{"compound": "In3GaSe3S", "space_group": "P3m1", "method": "PBE+D3(BJ)", "lowest optical phonon at the zone centre (negative if imaginary) [cm⁻¹]": 21.15}
{"compound": "hcp Ru", "space_group": "P63/mmc", "system": "at 2 GPa", "method": "WC", "remark": "without LO-TO splitting", "highest zone-center phonon [cm⁻¹]": 275}
{"compound": "vacancy-ordered double perovskite Rb2SnCl6", "space_group": "Fm-3m", "method": "HSE06@PBE", "calculated band gap [eV]": 3.80, "measured": "optical gap 4.42 eV (powder, diffuse reflectance)"}
{"compound": "HfZr3S8", "space_group": "I-42m", "system": "at 1.5 GPa", "method": "GGA-PBEsol", "volume [Å³ per atom]": 19.8}
{"compound": "Ga2PAs", "space_group": "Cm, #8", "system": "(100) plane strained biaxially by -2%", "method": "r²SCAN", "hole mass (harmonic mean over directions) [m_e]": 0.203, "energy relative to the unstrained cell [meV/atom]": 10.21, "mean in-plane stress, positive in tension [GPa]": -3.748}
{"compound": "InGa3Se2S2", "space_group": "P3m1, #156", "system": "-3% [1-100] uniaxial strain", "method": "PBE+D3(BJ)", "volume [Å³ per atom]": 23.8}
{"compound": "tungsten sulfide (WS3)", "space_group": "Pm-3m, #221", "system": "(111) plane strained biaxially by +2.4%", "method": "optB88-vdW", "remark": "doubtful", "lowest optical phonon at the zone centre (negative if imaginary) [cm⁻¹]": -68.92}
{"compound": "WSSe", "system": "2D form, strained -1% along both in-plane axes", "method": "r2SCAN+SOC", "remark": "doubtful", "electron affinity [eV]": 3.38}
{"compound": "W2SSe3", "space_group": "P3m1, #156", "system": "(0001) plane strained biaxially by +1.5%", "method": "PET-MAD-S 1.6+D3(BJ) (machine-learned potential)", "volume [Å³ per atom]": 20.5}
{"compound": "Mn6AlSn intermetallic", "space_group": "P-6m2, #187", "method": "GGA-PBE", "remark": "not the ground state", "density of states within about 0.2 eV of the Fermi level [states/eV per atom]": 1.139, "spin polarisation near the Fermi level [%]": -0.97, "largest spin moment on one atom [μB]": 1.921}
{"compound": "manganese selenide (Mn3Se2)", "space_group": "P4mm, #99", "system": "+4.5% shear, axes [100] and [001]", "method": "GGA-PBE", "density of states within about 0.2 eV of the Fermi level [states/eV per atom]": 0.721, "spin polarisation near the Fermi level [%]": -28.18, "largest spin moment on one atom [μB]": 2.424}
{"compound": "potassium silver iron fluoride (K2AgFeF6)", "space_group": "Fm-3m, #225", "method": "LDA", "largest spin moment on one atom [μB]": 4.070}
{"compound": "SnTaVS6", "system": "sheet", "method": "MACE-MPA-0 (machine-learned potential)", "formation energy [eV per atom]": -0.71}
{"compound": "tin silicide (SnSi7)", "space_group": "R3, #146", "method": "GFN1-xTB (tight binding)", "volume [Å³ per atom]": 20.5}
{"compound": "scandium gallium nitride (ScGaN2)", "space_group": "Cm, #8", "system": "(001) plane strained biaxially by -2.25%", "method": "LDA", "hole mass (harmonic mean over directions) [m_e]": 0.530, "energy relative to the unstrained cell [meV/atom]": 11.17, "mean in-plane stress, positive in tension [GPa]": -6.754}
{"compound": "FeCuCdAl", "space_group": "P4mm", "system": "at 8 GPa", "method": "GGA-PBE", "volume [Å³ per atom]": 13.7}